Calculated properties

Mo3ReS8 (molybdenum rhenium sulfide) (space group P-6m2, no. 187), biaxial ε∥ = +3%, (0001) plane by PBE+D3(BJ) => largest spin moment on one atom 0.342 μB, energy relative to the unstrained cell 18.27 meV/atom, mean in-plane stress, positive in tension 5.677 GPa
MnCoNiF6 (manganese cobalt nickel fluoride) (space group P42nm, no. 102) by PBE+U => largest spin moment on one atom 4.670 μB
CoCrCl6, sheet, +4% uniaxial strain along a shortest lattice vector by DFT-PBEsol => largest spin moment on one atom 2.638 μB, energy relative to the unstrained cell 6.248 meV/atom, uniaxial stress, positive in tension 1.458 N/m
CrVO4-type iron(III) vanadate by DFT-r2SCAN => largest spin moment on one atom 4.120 μB; vs lab value: FeVO4 (P-1): ordered moment 4.51 μB (for Fe, the largest of three sites, along the ellipse's major axis, at 2 K, by neutron diffraction)